Calculated properties

CsNdO2 (R-3m), at 2 GPa / PBEsol / lattice constant a: 3.584 Å / density: 6.872 g/cm³ / mean distance to the nearest neighbour: 2.530 Å [measured: CsNdO2 (β-RbScO2 type, P-6m2) at ambient pressure: density 6.28 g/cm³ (powder)]
ordered MgHf₀.₅Zr₀.₅Rh₂ (#123) / HSE06 / calculated band gap: 0.0 eV
Al1 B1 N1 P1 (#26), biaxially strained by -1.5% in the (100) plane / PBE0 / calculated band gap: 2.3 eV
CaIrO3-type magnesium metagermanate, biaxially strained by -1% in the (100) plane / r²SCAN / lattice constant a: 2.816 Å / lattice constant b: 9.248 Å / lattice constant c: 6.862 Å / density: 5.386 g/cm³ / mean distance to the nearest neighbour: 1.920 Å / shortest distance from O to its first shell of neighbours: 1.880 Å [measured: unstrained MgGeO3 (ilmenite, R-3): density 4.97 g/cm³]
Mn2GaC MAX phase (P63/mmc) / PBEsol / elastic constant C13: 128.3 GPa / elastic constant C33: 317.9 GPa / elastic constant C44: 121.6 GPa / largest spin moment on one atom: 1.618 μB / Poisson's ratio (Hill average): 0.266 / longitudinal speed of sound in a polycrystal: 6.524 km/s [measured: Mn2GaC (P63/mmc): ordered moment 1.51 μB (film, 150 nm, for Mn, 300 K, neutron diffraction)]
Al1 As3 Ga2 (#119) / HSE06 / calculated smallest direct gap: 1.772 eV
H2 La2 S1 Se1 Te2 (#6) / HSE06 / volume: 27 Å³ per atom
Au1 Hf1 Mo1 Ti1 (#99) / MACE-MPA-0 (machine-learned potential) (remark: without LO-TO splitting) / top optical phonon: 210 cm⁻¹
LaPdSi (P-6m2), -2.4% uniaxial strain along [1-100] / r²SCAN (remark: without LO-TO splitting) / top optical phonon: 313 cm⁻¹
Mo2 O6 Ti1 V1 (#146), biaxially strained by +3.6% in the (0001) plane / r²SCAN / lattice constant a: 5.203 Å
FrCdCl3 (Pm-3m) / r²SCAN / volume: 30 Å³ per atom
GaSb (gallium antimonide), biaxially strained by +2.4% in the (111) plane / PET-OMat-S (machine-learned potential) / volume: 31 Å³ per atom
Pd2 Ta1 (#71), under uniaxial strain of -1.5% in the [001] direction / HSE06 / volume: 15 Å³ per atom [measured: unstrained Pd2 Ta1 (Immm): volume 15.36 Å³/atom (diffraction)]
ordered Mg₀.₅Hg₀.₅Se₀.₅Te₀.₅ (#160) / PBEsol / bulk modulus: 42 GPa
ordered In₃SbSe₀.₅S₁.₅ (#38) / r²SCAN (remark: doubtful: the cell and its end members may not have kept one structure) / energy of mixing from In3SbSe2 and In3SbS2 in the I4/mmm structure: 1.256 meV/atom
Cd1 Li1 Nb1 Pt1 (#216) / LDA / lowest optical phonon at the zone centre (negative if imaginary): 175.8 cm⁻¹